Calculated properties

At the DFT-r2SCAN level, cubic HoRuGa3 in Pm-3m shows a states at the Fermi level of 0.32 per eV per atom.

According to r²SCAN+rVV10, RbLiMnSe2 in I-4m2 has an energy of formation of -1.31 eV per atom.

At the DFT-r2SCAN level, monoclinic Rb2HgF5 in C2/c shows a gap slope with pressure of -20.8 meV/GPa, a calculated gap slope with log volume of 0.62 eV, a calculated least direct gap slope with log volume of 0.61 eV, a log moment slope with log volume of 0.06 and a hydrostatic bulk modulus of 29.6 GPa.

At the DFT-r2SCAN level, hexagonal Zr5As3S in P6_3/mcm shows a calculated band gap of 0.00 eV.

At the DFT-r2SCAN level, orthorhombic CaNiGeSi in Cmcm shows an elastic constant (C11) of 150 GPa, an elastic constant (C12) of 62.2 GPa, an elastic constant (C13) of 33.0 GPa, an elastic constant (C22) of 166 GPa, an elastic constant (C23) of 82.5 GPa and an elastic constant (C33) of 184 GPa.

At the DFT-r2SCAN level, tetragonal Pt5Zn4Al in P4/mmm (remark: metallic, and in good metals electrons carry most of the heat) shows a bulk over shear modulus of 2.63, a longitudinal sound speed of 4.48 km/s, a transverse sound speed of 2.25 km/s, a mean sound speed of 2.53 km/s, a Debye temperature of 311 K and a minimum lattice thermal conductivity of 0.85 W/(m K).

According to DFT-r2SCAN, CaMgIn6 in P4/mmm has a quadrupole coupling size (Mg) of 1.99 MHz and a highest NQR line (Mg) of 0.596 MHz.

At the DFT-r2SCAN level, HoAl3 in Pm-3m shows a volume of 18.8 Å³ per atom. In the lab, HoAl3 (R-3m) shows a volume of 18.98 Å³/atom (diffraction).

According to r²SCAN+rVV10, cubic AgCdSb in F-43m has an electrons per atom (filled shells, Ag 4d) of 9.8, a band centre from the Fermi level (filled shells, Ag 4d) of -5.48 eV, an electrons per atom (filled shells, Cd 4d) of 10, a band centre from the Fermi level (filled shells, Cd 4d) of -9.37 eV, an electrons per atom (filled shells, Sb 5s) of 1.8 and a band centre from the Fermi level (filled shells, Sb 5s) of -9.48 eV.

At the DFT-r2SCAN level, hexagonal ZrCuIn in P-62m shows a unscreened plasma energy of free electrons of 1.48 eV, a least unscreened plasma energy over polarisations of 1.37 eV, a lowest plasmon of 14.09 eV, a sunlight absorbed by an opaque piece of 45 %, a daylight through a 10 nm film of 22 % and a width of hyperbolic range of 0.00 eV.

According to r²SCAN+rVV10, monoclinic CsSnICl2 in P2_1/m has a mean Bader charge (Cs) of 0.86 e, a mean Bader charge (Sn) of 1.12 e, a mean Bader charge (I) of -0.59 e and a mean Bader charge (Cl) of -0.70 e.

According to DFT-r2SCAN, rhombohedral Ba6Pd2AgAu in R3 has a bulk modulus of 21 GPa.